Q: What does DFT (r2SCAN) give for monoclinic AgCuGeSe₃ (Cc)?
A: The V/N is 23.5 Å³ per atom.

Task: estimate the DFT (r2SCAN) result for monoclinic TeO₂ (C2).
Answer: V/N 15.9 Å³ per atom
When TeO2 (P41212) is measured, the volume is 14.70 Å³/atom (diffraction).

Task: estimate the r2SCAN+U result for monoclinic GeVF₅ (C2/c).
Answer: V/N 14.1 Å³ per atom

Q: What does DFT (r2SCAN) give for orthorhombic Ba₃Cu₂O₅ (barium copper oxide) (Immm)?
A: The V/N is 16.2 Å³ per atom.

Q: What does DFT (r2SCAN) give for orthorhombic Ag₂MgScF₇ (silver magnesium scandium fluoride) (Imm2)?
A: The V/N is 13.7 Å³ per atom.

Q: What does r2SCAN+U give for CuMgCoO4 (Imma)?
A: The V/N is 9.8 Å³ per atom.

Task: estimate the DFT (r2SCAN) result for monoclinic Na₄ReN₃ (sodium rhenium nitride) (Cc).
Answer: V/N 16.3 Å³ per atom

Task: estimate the DFT (r2SCAN) result for Ti3Al (P63/mmc).
Answer: V/N 16.6 Å³ per atom
Experimentally, Ti3Al (P63/mmc) has a volume of 16.72 Å³/atom (300 K, diffraction).

Task: estimate the DFT (r2SCAN) result for orthorhombic Y₃GeO₇ (C222₁).
Answer: V/N 12.6 Å³ per atom

Task: estimate the DFT (r2SCAN) result for trigonal La₃Zn₃SbSi₂O₁₄ (P321).
Answer: V/N 13.3 Å³ per atom

Q: What does r2SCAN+rVV10 give for hexagonal Ge₃Sb₂O₉ (P6₃/m)?
A: The V/N is 14.7 Å³ per atom.
In experiments on it, the volume is 14.83 Å³/atom (diffraction).

Task: estimate the r2SCAN+rVV10 result for orthorhombic CsTbCdTe₃ (cesium terbium cadmium telluride) (Cmcm).
Answer: V/N 37.0 Å³ per atom
As measured, it has a volume of 37.03 Å³/atom (293 K, diffraction).

Q: What does DFT (r2SCAN) give for Mg2Te2O7 (Cm)?
A: The V/N is 13.2 Å³ per atom.

Q: What does r2SCAN+rVV10 give for monoclinic SrBi₄S₇ (strontium bismuth sulfide) (Cm)?
A: The V/N is 26.4 Å³ per atom.

Q: What does DFT (r2SCAN) give for orthorhombic RbNaMgP₂O₇ (Cmc2₁)?
A: The V/N is 15.4 Å³ per atom.
In experiments on RbNaMgP2O7 (Pna21), the volume is 15.06 Å³/atom (298 K, diffraction).

Task: estimate the r2SCAN+rVV10 result for rhombohedral GaGeSe (R3̄m).
Answer: V/N 24.1 Å³ per atom

Task: estimate the DFT (r2SCAN) result for monoclinic CsCdPO₄ (P2₁).
Answer: V/N 17.7 Å³ per atom
Experimentally, it has a volume of 17.27 Å³/atom (100 K, diffraction).

Task: estimate the DFT (r2SCAN) result for monoclinic CsNa₂Cl₃·2H₂O (C2/c).
Answer: V/N 17.4 Å³ per atom
Measurements on it find a volume of 17.72 Å³/atom (diffraction).

Task: estimate the DFT (r2SCAN) result for cubic RbSm₃F₁₀ (rubidium samarium fluoride) (Fm3̄m).
Answer: V/N 14.9 Å³ per atom
In the lab, RbSm3F10 (Fm-3m) shows a volume of 14.89 Å³/atom (293 K, diffraction).

Q: What does DFT (r2SCAN) give for Ca5P3H (P63/mcm)?
A: The V/N is 21.4 Å³ per atom.

Q: What does r2SCAN+U give for Ba2MnSi2O7 (P-421m)?
A: The V/N is 15.7 Å³ per atom.

Task: estimate the r2SCAN+U result for FeS2O6 (P-1).
Answer: V/N 14.4 Å³ per atom

Q: What does DFT (r2SCAN) give for glaserite-type K₃LuV₂O₈?
A: The V/N is 15.9 Å³ per atom.
In the lab, it shows a volume of 16.07 Å³/atom (293 K, diffraction).

Q: What does r2SCAN+U give for orthorhombic Cs₂MnV₂O₆Br₂ (Cmm2)?
A: The V/N is 22.3 Å³ per atom.

Task: estimate the DFT (r2SCAN) result for tetragonal U₂OsC₂ (uranium osmium carbide) (I4/mmm).
Answer: V/N 15.1 Å³ per atom

Q: What does r2SCAN+rVV10 give for monoclinic AgCd₂InS₄ (silver cadmium indium sulfide) (Cm)?
A: The V/N is 24.6 Å³ per atom.

Q: What does r2SCAN+rVV10 give for trigonal WMo₂Se₆ (tungsten molybdenum selenide) (P3m1)?
A: The V/N is 21.3 Å³ per atom.

Q: What does DFT (r2SCAN) give for BaY3(BO3)4 (R32)?
A: The V/N is 13.3 Å³ per atom.

Q: What does DFT (r2SCAN) give for tetragonal Sr₃Ge₂O₇ (I4/mmm)?
A: The V/N is 12.1 Å³ per atom.

Task: estimate the r2SCAN+rVV10 result for monoclinic Ge₂TeS₂ (Cc).
Answer: V/N 32.5 Å³ per atom

Task: estimate the r2SCAN+rVV10 result for orthorhombic HgCdTe₂ (mercury cadmium telluride) (Pmn2₁).
Answer: V/N 34.7 Å³ per atom

Task: estimate the r2SCAN+rVV10 result for 4Ha-NbSe₂.
Answer: V/N 22.4 Å³ per atom
Measurements on it find a volume of 22.24 Å³/atom (diffraction).